Calculated properties

When LiCaCoH6 (lithium calcium cobalt hydride) [F-43m] is calculated with DFT (LDA) (remark: without LO-TO splitting), the highest optical phonon frequency at Γ is 1926 cm⁻¹.
When Rb3AlGa2O6 (rubidium aluminum gallium oxide) [C2/m] is calculated with DFT-PBEsol, the average of the 6 shortest interatomic distances from the Rb site is 2.753 Å.
When SrOF [C2/m] is calculated with SevenNet-0 (machine-learned potential), the lowest zone-centre optic mode frequency (negative when imaginary) is 84.61 cm⁻¹.
When Ag2CuSnS4 [Fmm2] is calculated with DFT (LDA) (remark: doubtful: it includes the strain energy of another functional's geometry), the formation energy per atom is -0.29 eV per atom.
We ran DFT-r2SCAN on SnGe2 [P-3m1] (remark: doubtful: two programs disagree under PBEsol; metallic, and in good metals electrons carry most of the heat; the lattice part leaves out scattering by electrons, so may be too high) and found that its orientation-averaged phonon thermal conductivity at 300 K is 23.24 W/m·K, its lattice contribution to the thermal conductivity normal to the c axis at 300 K is 24.29 W/m·K, its c-axis component of the lattice thermal conductivity tensor at 300 K is 21.13 W/m·K and its isotropic average of the lattice thermal conductivity tensor at 300 K in the absence of isotopic disorder is 25.33 W/m·K.
When the Hf-Ru-Ga compound HfRu2Ga [P4/mmm] is calculated with PBEsol+SOC, the N(E) within ~0.2 eV of E_F is 0.590 states/eV per atom.
When LaAg2GeSi [I4mm] (+1.2% isotropic strain within the (001) plane) is calculated with HISS, the N(E) within ~0.2 eV of E_F is 0.205 states/eV per atom, the E_strained − E_unstrained is 3.127 meV/atom and the mean in-plane normal stress in the tension-positive convention is 1.873 GPa.
We ran DFT-HSE06 on K4Ca2Cd2BiSb3 [Fmm2] and found that its highest Γ-point phonon frequency of the simulation cell is 207.1 cm⁻¹ and its E_mix (ref. K2CaCdSb2 and K2CaCdBi2, both P-4m2) is 0.937 meV/atom.
When SrLaPt2As2 (strontium lanthanum platinum arsenide) [P-3m1] is calculated with DFT (LDA), the calculated electronic band gap is 0.00 eV.
When scheelite lutetium niobate is calculated with r2SCAN+rVV10, the V/N is 11.7 Å3/atom.
We ran DFT-r2SCAN on Zn5SeTe4 [R3m] and found that its hole effective mass (harmonic mean over directions) is 0.247 mₑ.
We ran PET-MAD-S 1.6+D3(BJ) (machine-learned potential) on Se (selenium) [C2/m] and found that its V/N is 29.7 Å3/atom. Experiment gives Se (P21/c) a volume of 30.28 Å³/atom (diffraction).
We ran DD-RSH-CAM+SOC on CsK4Cl5 (cesium potassium chloride) [Immm] (in the CsRb4Cl5 lattice) and found that its calculated smallest direct gap is 8.606 eV.
We ran DFT-HSE06 on the V-Cr-W-Pt compound V2CrW3Pt6 [C2/m] (remark: not the ground state; doubtful) and found that its V/N is 14.7 Å3/atom.
When Cs2AsF5 [I4mm] is calculated with PET-MAD-S 1.6 (machine-learned potential) (remark: without LO-TO splitting), the highest optical phonon frequency at Γ is 585 cm⁻¹.
We ran PET-OMat-S (machine-learned potential) on the Ir-Cu-Rh compound Ir2Cu2Rh [C2/m] and found that its bulk modulus B_0 is 224 GPa.